Formula; Symmetry; System; Functional; Remark; Result; expt.
CdGa2GeO6; R3; -; r2SCAN; -; "crystallographic density D_x 6.70 g/cm3; energy above the convex hull of competing phases 76 meV/atom; atomization energy per atom 4.54 eV/atom"; -
Cu₂ZnSnSe₂S₂; C2; -; r2SCAN; -; "crystallographic density D_x 5.18 g/cm3; energy above the convex hull of competing phases 18 meV/atom; atomization energy per atom 3.44 eV/atom"; -
Sm₃GaO₆; Cmc2₁; -; r²SCAN+rVV10; -; average volume per atom 14.1 Å3/atom; volume = 14.28 Å³/atom (diffraction)
ZrNb(0 0 1) surface; P4/nmm; -; r2SCAN; -; work function φ 3.34 eV; -
Th₂Se₅; Pbcn; -; r2SCAN; -; magnetic moment per atom 0.00 Bohr magnetons per atom; -
ZnAlAsS(0 1 0) surface; Pmn2₁; -; r²SCAN+rVV10; -; ionisation energy 5.28 eV; -
BaCuBi; P6₃/mmc; -; r²SCAN+rVV10; -; E_form -0.68 eV/atom; -
Na₂MgGeO₄; I-4; -; HSE06; -; average volume per atom 13.3 Å3/atom; -
RbGe₃As₃; Pnma; -; r²SCAN+rVV10; -; magnetic moment per atom 0.00 Bohr magnetons per atom; -
cobalt monoboride; Pnma; -; r2SCAN; -; "crystallographic density D_x 7.67 g/cm3; energy above the convex hull of competing phases -128 meV/atom; atomization energy per atom 5.75 eV/atom; N(E_F) 0.11 per eV per atom"; density = 7.25 g/cm³ (291 K)
Ba₂ZnO₃; C2/c; -; the study of doping limits (r²SCAN, against HSE06's band edges); -; VBM-referenced Fermi energy at the hole-doping limit 0.47 eV; -
Zr₃NbC₄; R-3m; Clᵢ; r2SCAN; with one C atom pushed out of its site, with the framework broken; single-atom chlorine binding energy in the host -3.30 eV; -